We ran PET-MAD-S 1.6 (machine-learned potential) on Ge6Se5Te (C2/m) (under uniaxial strain of +3% in the [100] direction) (remark: doubtful: the cells may differ in a second way, such as a distortion that only some of them made, so their differences needn't come from the stated change) and found that its strain energy per atom is 4.374 meV atom⁻¹ and its axial stress under uniaxial loading (tensile positive) is 0.797 GPa.
When HfS2I2 (P-1) is calculated with GLLB-SC, the computed E_g^dir is 2.573 eV.
When HfMo3Se2Te6 (P3m1) is calculated with HSE06 (remark: doubtful: it includes the strain energy of another functional's geometry), the formation enthalpy is -0.5 eV per atom.
When V3Mo3Si2 (R32) (under +3.6% shear between [1-100] and [0001]) is calculated with PET-MAD-S 1.6 (machine-learned potential), the strain energy per atom is 7.727 meV atom⁻¹ and the σ_shear is 5.120 GPa.
When C10H24Cu2N4O8 (P-1) is calculated with r2SCAN+D3(BJ) (remark: not the ground state; doubtful: two programs disagree under rVV10), the electron band mass is 5.31 m0.
When Mo2O2ICl7 (P1) (-1.5% isotropic strain within the (100) plane) is calculated with TPSSh, the computed energy band gap is 1.2 eV.
When Ga5Al3PSb7 (Pmm2) is calculated with r2SCAN, the density ρ is 4.883 g/cm3, the mean nearest-neighbour distance is 2.589 Å, the lattice constant a is 4.288 Å, the unit-cell parameter b is 8.593 Å, the c-axis lattice parameter is 12.12 Å and the mean bond length between the P site and its 4 nearest neighbours is 2.461 Å.
We ran r2SCAN on TaRu3 (Pm-3m) and found that its density ρ is 13.85 g/cm3, its mean nearest-neighbour distance is 2.738 Å, its lattice constant a is 3.872 Å and its mean bond length between the Ta site and its 12 nearest neighbours is 2.738 Å.
We ran rev-vdW-DF2 on CdI2-type vanadium(IV) telluride (AFM, alternating (10-11) planes) and found that its density ρ is 6.849 g/cm3 and its mean nearest-neighbour distance is 2.691 Å.
When Sr2Au2PAs (P-6m2) is calculated with r2SCAN, the V/N is 24 Å3/atom.
When C4H12Br4FeP (F-43m) (-1% isotropic strain within the (001) plane) is calculated with HSE06+D3, the net magnetic moment μ is 0.2 μB per atom.
We ran HSE06 on Hg2SiSe4 (I-42m) and found that its computed energy band gap is 1.6 eV.
When Mn2Au4Ag3 (C2/m) is calculated with PET-OMat-S (machine-learned potential), the min. optical phonon freq. at Γ (imag. as negative) is 50.68 cm⁻¹.
We ran BEEF-vdW on Sr2AsCl (R-3m) and found that its V/N is 33 Å3/atom.
We ran OFR2 on C2H8ClN5O (P-1) (P = 2 GPa) and found that its computed E_g^dir is 4.485 eV.
When Li4TiS4 (I-42m) is calculated with PBEsol, the bulk modulus B is 27 GPa.
When Nb2Mn3Pt (P6_3/mmc) is calculated with r2SCAN-L (remark: doubtful: it includes the strain energy of another functional's geometry), the formation enthalpy is -0.2 eV per atom.
When HfMnSb (P4/nmm) (at the lattice parameters of TiMnSb) is calculated with r2SCAN, the mean nearest-neighbour distance is 2.591 Å and the mean bond length between the Hf site and its 4 nearest neighbours is 2.631 Å.
When a 2D sheet of WMoO6 (+1.6% in-plane biaxial strain) is calculated with LDA+SOC, the directionally averaged hole effective mass (harmonic mean) is 1.236 m0.
We ran r2SCANh+SOC on Ag3LaGa2O6 (C2/m) (uniaxial strain ∥ [100]: +2%, transverse dimensions constant) and found that its computed energy band gap is 2.1 eV.
When CsGaTe2 (Ama2) is calculated with PBEsol, the V/N is 45 Å3/atom. When CsGaTe2 (C2/c) is measured, the volume is 38.40 Å³/atom (diffraction).
We ran PBEsol on In4Ga2P5As (P3m1) (uniaxial strain ∥ [1-100]: +4.5%, transverse dimensions constant) and found that its strain energy per atom is 16.63 meV atom⁻¹ and its axial stress under uniaxial loading (tensile positive) is 4.834 GPa.
When Nb4W3Mo2 (P-3m1) is calculated with HSE06, the computed energy band gap is 0.0 eV.
We ran r2SCAN on WMo (Fd-3m) and found that its V/N is 16 Å3/atom.
We ran HISS on NbCu7 (Fm-3m) and found that its average DOS within approximately ±0.2 eV of the Fermi level is 0.245 states/eV per atom, its spin polarization near E_F is -13.56 % and its largest single-site spin moment (m_max) is 1.645 μB.
We ran r2SCAN on In2Pb (Fm-3m) (remark: doubtful) and found that its average DOS within approximately ±0.2 eV of the Fermi level is 0.265 states/eV per atom.
When Cd4ZnS5 (I-4m2) (-0.8% isotropic strain within the (001) plane) is calculated with HSE06, the absorption edge at α = 10 μm⁻¹ is 3.566 eV, the R at 589 nm is 17.57 %, the index of refraction at 589 nm is 2.443, the index of refraction at 193 nm is 3.030 and the k (193 nm) is 1.186.
When alpha-WB (I41/amd) (-0.5% biaxial strain in the (110) plane) is calculated with r2SCAN, the computed energy band gap is 0.0 eV. Experiment gives unstrained WB (I41/amd) a band gap of 0 eV (a metal, no gap).
When V3GaC (Cmcm) is calculated with r2SCAN, the average DOS within approximately ±0.2 eV of the Fermi level is 0.575 states/eV per atom.
We ran PBEsol on AgLiZnGeTe4 (I-4) and found that its V/N is 29 Å3/atom.
We ran HSE06 on Ca2TaO3 (Immm) (at 12 GPa) and found that its average DOS within approximately ±0.2 eV of the Fermi level is 0.237 states/eV per atom.
We ran PBEsol on Sc2CoAs (Amm2) and found that its V/N is 17 Å3/atom.